Simulation summary

At the LDA level, ordered Ga0.5Al1.5O3 (No. 155) (remark: doubtful: it includes the strain energy of another functional's geometry) shows a configurational energy (R3 ordering taken as zero) of 8.250 meV atom⁻¹.

At the PBEsol level, Na3Fe3NiO8 (No. 166) (remark: doubtful) shows an E_f of -1.4 eV atom⁻¹.

At the rev-vdW-DF2 level, AuO2F6 (No. 2) (at 3 GPa) shows an atomic volume of 12 Å³/atom. Experiment gives AuO2F6 (P-1) at ambient pressure a volume of 13.06 Å³/atom (diffraction).

At the rev-vdW-DF2 level, TaPtAs2Br2 (Pm) (-0.5% uniaxial strain along [010]) shows an average DOS within approximately ±0.2 eV of the Fermi level of 0.366 states/eV per atom.

According to PBE+D3(BJ), Cd4S3Se (P3m1) has a computed band gap of 0.9 eV.

According to LDA, a freestanding sheet of InGe2SbS5 (+1.2% biaxial strain in its plane) (remark: doubtful) has an ionization potential of 5.9 eV.

At the PET-OMAD-S (machine-learned potential) level, ordered Hf0.5Ti0.5N (No. 187) shows an elastic modulus C44 of 120.5 GPa, a νH of 0.245, a polycrystalline P-wave velocity of 6.577 km s⁻¹, a speed of sound (shear waves, polycrystal) of 3.821 km s⁻¹ and a Debye temperature from elastic wave velocities of 579.3 K.

According to r²SCAN, In (P63/mmc) has an atomic volume of 26 Å³/atom. In experiments on In (I4/mmm), the volume is 26.02 Å³/atom (diffraction).

According to PBEsol, Pt2CuAu (No. 225) has an average DOS within approximately ±0.2 eV of the Fermi level of 0.907 states/eV per atom and a mean Fermi speed of 3.230 10⁵ m/s.

At the r2SCAN+rVV10 level, SnGe2N4 (No. 74) shows an atomic volume of 11 Å³/atom.

At the LDA level, AlBN2 (No. 156) (-1.2% biaxial strain in the (0001) plane) shows an E_strain of 4.458 meV atom⁻¹ and an avg. in-plane stress (+ = tension) of -7.645 GPa.

According to MACE-MPA-0 (machine-learned potential), In2Ga2P3As (No. 160) (+1.5% uniaxial strain along [0001]) has an atomic volume of 25 Å³/atom.